Calculated properties

At the DFT (r2SCAN) level, B1 YSb shows a formation energy of -1.4 eV per atom. In the lab, it shows a formation enthalpy of -249.3 kJ/mol, or -1.292 eV/atom (powder, high-temperature direct synthesis calorimetry). According to DFT (r2SCAN), HfTaMn3Co5Sb5 (space group R3m) has a formation energy of -0.3 eV per atom. At the r2SCAN+rVV10 level, Na2PdH4 (space group P4/mmm) shows a formation energy of -0.3 eV per atom. At the hybrid DFT (HSE06) level, Sr3As4 (space group Fdd2) shows a formation energy of -1.1 eV per atom. According to DFT (r2SCAN), calcite LuBO3 (space group R-3c) has a formation energy of -3.3 eV per atom. At the DFT (r2SCAN) level, MgAl2Si6 (space group Pm) shows a formation energy of 0.1 eV per atom. At the optB86b-vdW level, 3R-CaSi2 shows a formation energy of -0.4 eV per atom. In experiments on CaSi2 (6-layer polytype, R-3m), the formation enthalpy is -113.4 kJ/mol (powder, 298 K, Knudsen effusion mass spectrometry and microbalance). According to hybrid DFT (HSE06), SrCd3O4 (space group P2/c) has a formation energy of -1.5 eV per atom. According to HSEsol, TmTh2Pt2AgSn3 (space group P3m1) has a formation energy of -1.0 eV per atom. According to hybrid DFT (HSE06), La2ScGaO6 (space group P2_1/c) has a formation energy of -3.2 eV per atom. At the DFT (r2SCAN) level, α-Al2S3 shows a formation energy of -1.2 eV per atom. In the lab, it shows a formation enthalpy of -724 kJ/mol (single crystal, 298 K). At the DFT (r2SCAN) level, NaAgAs2Se4 (space group Pc) shows a formation energy of -0.4 eV per atom. At the DFT (r2SCAN) level, Mg2Ge5N8 (space group P2_1/m) shows a formation energy of -0.4 eV per atom. At the r2SCAN+D4 level, Bi2S3 (space group C2/m) shows a formation energy of -0.4 eV per atom. Measurements on Bi2S3 (Pnma) find a formation enthalpy of -34.2 kcal/mol (298 K). At the hybrid DFT (HSE06) level, SrCaSn2O6 (space group Pmmn) shows a formation energy of -2.2 eV per atom. According to DFT (r2SCAN), Lu2O3 (space group Ia-3) (no spin) has a formation energy of -3.9 eV per atom. In experiments on Lu2O3 (Ia-3), the formation enthalpy is -449 kcal/mol. At the DFT (r2SCAN) level, K7CaSc(CN2)6 (space group R3m) shows a formation energy of -0.7 eV per atom. According to r2SCAN+rVV10, Tl3Al5As8 (space group P-4) has a formation energy of -0.3 eV per atom. According to DFT (r2SCAN), ScSbSe (space group P4/nmm) has a formation energy of -1.2 eV per atom. According to r2SCAN+D4, MoNF (space group P63mc) has a formation energy of -1.0 eV per atom. At the DFT (r2SCAN) level, CuHfZr3Ta3O16 (space group P1) shows a formation energy of -3.2 eV per atom. At the DFT (r2SCAN) level, CdAl4P4S (space group R3m) shows a formation energy of -0.8 eV per atom. According to r2SCAN+U, GeW6O14 (space group P3) has a formation energy of -1.9 eV per atom. According to r2SCAN+U, KMoO2 (space group R-3m) has a formation energy of -1.9 eV per atom.